DFT results

When tetragonal rubidium tantalate is calculated with DFT (r2SCAN), the mean atomic volume is 13.3 Å^3/atom. Experimentally, RbTaO3 (C2/m) has a volume of 16.53 Å³/atom (diffraction).

We ran DFT (r2SCAN) on HfO2: the (−111) surface of monoclinic HfO2 with 1 N, 1 O and 2 H added, structure ddb501 and found that its relative energy (starting structure = 0) is -0.15 eV.

We ran DFT (r2SCAN) on hexagonal CuTi2N(10-10) (space group P6_3/mmc) and found that its specific surface energy is 1.87 J/m^2.

We ran DFT (r2SCAN) on reidite-type hafnium silicate and found that its ΔHf is -3.40 eV/atom. Experiment gives HfSiO4 (hafnon (zircon structure), I41/amd) a formation enthalpy of -2050.6 kJ/mol (298 K, drop solution calorimetry).

We ran r²SCAN+rVV10 on Cs2Ag2ZrTe4 (space group C222) and found that its mean atomic volume is 36.2 Å^3/atom. Measurements on it find a volume of 35.74 Å³/atom (diffraction).

When H|Si2|CH3 at −3% strain with 16.5×10¹² holes per cm² is calculated with DFT (r2SCAN), the gate voltage is -1.35 V and the capacitive equivalent oxide thickness (CET) is 1.71 nm.

When the CoSi2–Si junction (type B, boron fraction 2/3 in atomic layer 1, doping density N = 2.5 × 10²⁰ cm⁻³) is calculated with VASP (PBE), the depth of the Fermi level in the slab's own bands is 0.16 eV, the log10 of the n-type contact resistance-area product is -8.19 Ω cm² and the log₁₀(p-type contact resistivity ρc) is -9.24 Ω cm².

When NaBaAl4O6N (space group P31c) is calculated with hybrid DFT (HSE06), the theoretical minimum direct band gap is 6.45 eV.

We ran our DFT code (PBEsol) on Si: silicon with 1 Au, 2 C and 2 H added, and 2 Si removed, structure 4f9863 and found that its relative energy (starting structure = 0) is -3.87 eV.

We ran r²SCAN+rVV10 on KRhAsF (space group P4/mmm) and found that its theoretical energy band gap is 0.00 eV.

We ran a fit to the RPA's screening (on r²SCAN's bands) on tetragonal CdBr (space group I4/mmm) and found that its screening parameter is 1.21 Å⁻¹.

We ran DFT (r2SCAN) on tetragonal PtPd2EuP (space group P4/nmm) and found that its maximum atomic magnetic moment μ_max is 6.67 μ_B, its saturation magnetization is 0.86 T, its Fermi-level spin polarization magnitude is 53 % and its E(lowest non-FM order) − E(FM) is 4 meV per magnetic atom.

When the anion-first In4PAs3-on-AlGa3Sb4 heterojunction at a strain of +0.6% is calculated with VASP (PBE) (remark: positive if it keeps its carrier in the second material), the valence band offset (VBO) is 0.356 eV and the CBO is -0.778 eV.

We ran DFT (r2SCAN) on monoclinic Sn2RuAc (space group P2_1/m) and found that its magnetization M is 0.00 μ_B/atom.

When monoclinic AlTe2 (space group C2/m) is calculated with optB88-vdW, the ΔHf is -0.29 eV/atom.

We ran DFT (r2SCAN) on ScF3 (space group Pm-3m) and found that its theoretical minimum direct band gap is 7.50 eV.

We ran r²SCAN+rVV10 on Cs (space group Fm-3m) (no spin) and found that its mean atomic volume is 118.4 Å^3/atom. Experimentally, Cs (Im-3m) has a volume of 110.45 Å³/atom (5 K, diffraction).

We ran r²SCAN-D4 on the CH2Cl2 structure and found that its E_lattice is 41.5 kJ/mol and its D_calc is 1.78 g/cm³.

We ran HSE (33% exact exchange) with charged-cell correction on SnO, doped with 10^17.5 cm⁻³ Li, grown at 400 °C with anion share 1 and found that its acceptor ionization energy EA is 0.0606 eV.

We ran PBE0 on rock-salt ZnO (space group Fm-3m) and found that its ΔHf is -1.42 eV/atom. In experiments on ZnO (P63mc), the formation enthalpy is -348.28 kJ/mol (298.15 K).

When tetragonal RhPmAs (space group I4_1md) is calculated with DFT (r2SCAN), the ΔHf is -1.25 eV/atom.

We ran DFT (r2SCAN) on monoclinic La3Sr2H13 (space group C2) and found that its D_calc is 4.46 g/cm³, its E_hull (compound itself excluded from the hull) is 6 meV per atom and its E_coh per atom is 3.22 eV/atom.

When a Σ5(210) Au bicrystal with Y at the boundary is calculated with VASP (PBEsol), the boundary energy σGB is 0.096 J/m^2, the work of separation per unit area is 2.27 J/m^2, the average segregation energy is -0.971 eV per solute and the weakest-bound solute segregation energy is -0.971 eV.

We ran rev-vdW-DF2 on rhombohedral La2SbI2 (space group R-3m) and found that its mean atomic volume is 38.7 Å^3/atom.

We ran our DFT code (r²SCAN) on Zn on H-terminated 1-atomic-layer Si on GaP(110) and found that its electron injection barrier is 1.07 eV.

When orthorhombic InLiSiO4 (space group Pnma) is calculated with G₀W₀@r²SCAN, the theoretical electronic energy gap Eg in the G0W0 approximation is 6.24 eV.

When cubic SrRbCl3 (space group Pm-3m) is calculated with hybrid DFT (HSE06), the theoretical minimum direct band gap is 6.22 eV.

When orthorhombic Ni8Zr11 (space group Immm) is calculated with DFT (r2SCAN), the ΔHf is -0.35 eV/atom.

When the H3C–Si(O)(O)–O–Si–SH surface dimer at +1% strain is calculated with DFT (PBE), the combined strain and steric hindrance energy is 0.59 eV per dimer.

We ran DFT (r2SCAN) on interstitial O in KBaVO4 (space group Pnma) and found that its O–host binding energy for a single guest atom is -0.85 eV, its ΔV_rel(O_i) is 12.2 Å3 and its change in total magnetization of the cell upon insertion of one O atom is 0.00 μ_B.

When hexagonal In2Ir3Ac (space group P6/mmm) is calculated with DFT (PBE), the magnetization M is 0.00 μ_B/atom.

When cubic Hg2AuPa (space group Fm-3m) is calculated with DFT (r2SCAN), the D_calc is 15.34 g/cm³, the E_hull (compound itself excluded from the hull) is 162 meV per atom, the E_coh per atom is 2.77 eV/atom and the electronic density of states at the Fermi level N(EF) is 0.69 per eV per atom.